According to r²SCAN, Nb4Hf [#12] has a volume of 18.8 Å^3/atom.

At the PET-OMat-S (machine-learned potential) level, V2Pb3O7 [#139] shows a volume of 13.7 Å^3/atom.

According to r²SCAN, FeLiO2 [#141] (spin-parallel state) (remark: doubtful) has a volume of 8.9 Å^3/atom.

According to GGA-PBEsol, Mn4HfSc5 [#123] has a volume of 17.1 Å^3/atom.

According to HSE, In4SeS [#166] (2 GPa) has a volume of 25.2 Å^3/atom.

At the r2SCAN+rVV10 level, ZnSnSSe [#156] ((0001) biaxial strain, ε = +2%) shows a volume of 26.2 Å^3/atom.

According to PET-MAD-S 1.6 (machine-learned potential), HgLiFrSe2 [#119] has a volume of 30.3 Å^3/atom.

According to rVV10, C16H4Cl4Bi4 [#2] has a volume of 16.9 Å^3/atom.

At the PET-OMat-S (machine-learned potential) level, GaAgMg2Te3Se [#9] shows a volume of 31.4 Å^3/atom.

According to PET-OMat-S (machine-learned potential), Rb3TaSe4 [I-43m] has a volume of 38.0 Å^3/atom.

At the r²SCAN level, Al3InP3Sb [#25] (+1% uniaxial deformation along [001]) shows a volume of 23.9 Å^3/atom.

According to GGA-PBEsol, Zn4CoY [#216] (2.5 GPa) has a volume of 14.6 Å^3/atom.

At the SevenNet-l3i5 (machine-learned potential) level, MoRu6Co3 [P3m1] (+2% biaxial strain in the (10-10) plane) shows a volume of 13.6 Å^3/atom.

At the PET-MAD-S 1.6+D3(BJ) (machine-learned potential) level, CdHg2ZnTe4 [P-4m2] shows a volume of 32.9 Å^3/atom.

According to HSE, Sc3Y2Al2N7 [R3m] has a volume of 11.3 Å^3/atom.

According to GGA-PBEsol, Co5Ge3 [Cmmm] (-1.2% biaxial strain in the (010) plane) has a volume of 11.1 Å^3/atom.

At the r2SCAN+D3(BJ) level, C9H4IN3S2 [P21/c] shows a volume of 13.6 Å^3/atom.

At the r²SCAN level, AuPd [#227] shows a volume of 16.2 Å^3/atom.

At the LDA level, stannite-type HgCu2GeS4 ((100) biaxial strain, ε = -1%) shows a volume of 18.7 Å^3/atom. Experimentally, unstrained HgCu2GeS4 (I-42m) has a volume of 19.84 Å³/atom (diffraction).

According to PET-OMat-S (machine-learned potential), Y5LiIn4 [P4/mmm] (+1.6% uniaxial strain along [100]) has a volume of 26.4 Å^3/atom.

According to GGA-PBEsol, Sn6Si3C [#119] has a volume of 25.8 Å^3/atom.

At the PET-MAD-S 1.6 (machine-learned potential) level, GaAu2RhSc4 [#166] (4.5 GPa) shows a volume of 17.8 Å^3/atom.

At the r²SCAN level, SnCoIn2 [#216] shows a volume of 20.4 Å^3/atom.

According to SevenNet-0 (machine-learned potential), FeLiSe2 [#141] has a volume of 17.7 Å^3/atom.